Computed values

Task: estimate the r2SCAN+rVV10 result for KSrCaYTe4 [P2/m].
Answer: cell volume per atom 35 Å^3/atom

Task: estimate the r2SCAN meta-GGA result for GeB2O4 [#33].
Answer: cell volume per atom 10 Å^3/atom

Task: estimate the HSE06 hybrid DFT result for Be2Ga5P5Se2 [#160].
Answer: cell volume per atom 20 Å^3/atom

Q: What does r2SCAN meta-GGA give for wolframite-type ScTaO4?
A: The cell volume per atom is 12 Å^3/atom.

Task: estimate the r2SCAN meta-GGA result for Ba2Sr4Al3Sb3O18 [#139].
Answer: cell volume per atom 12 Å^3/atom

Q: What does r2SCAN+U+rVV10 give for NaNi2AlO6 [#12]?
A: The cell volume per atom is 11 Å^3/atom.

Task: estimate the r2SCAN meta-GGA result for Na2Mg5Al18O32F2 [C2/m].
Answer: cell volume per atom 10 Å^3/atom

Q: What does HSE06 hybrid DFT give for BaCa7Cd2O10 [#166]?
A: The cell volume per atom is 14 Å^3/atom.

Q: What does HSE06 hybrid DFT give for Ca2Hf3O8 [#2]?
A: The cell volume per atom is 13 Å^3/atom.

Q: What does r2SCAN meta-GGA give for Rb2Na2Bi2Ge2O7(CO3)2 [#5]?
A: The cell volume per atom is 15 Å^3/atom.

Task: estimate the r2SCAN meta-GGA result for Zn19S18 [#156].
Answer: cell volume per atom 20 Å^3/atom

As measured, SrCu2(BO3)2 (I-42m) has a volume of 12.21 Å³/atom (100 K, diffraction).
Q: What does r2SCAN meta-GGA give for SrCu2(BO3)2 [#121]?
A: The cell volume per atom is 12 Å^3/atom.

In experiments on KNaCuSi4O10 (P-1), the volume is 13.42 Å³/atom (diffraction).
Q: What does r2SCAN meta-GGA give for litidionite (KNaCuSi4O10)?
A: The cell volume per atom is 13 Å^3/atom.

Task: estimate the optB86b-vdW result for GeAs2Se [#26].
Answer: cell volume per atom 23 Å^3/atom

Q: What does r2SCAN meta-GGA give for PdPt4Au [#12]?
A: The cell volume per atom is 16 Å^3/atom.

In the lab, BP (F-43m) shows a volume of 11.77 Å³/atom (diffraction).
Q: What does r2SCAN meta-GGA give for BP [#186]?
A: The cell volume per atom is 12 Å^3/atom.